Simulation summary

As2 Ca1 Zn2 [P-3m1, no. 164] by HSE06 => volume 21.1 Å³ per atom; vs experiment: volume 21.03 Å³/atom (diffraction)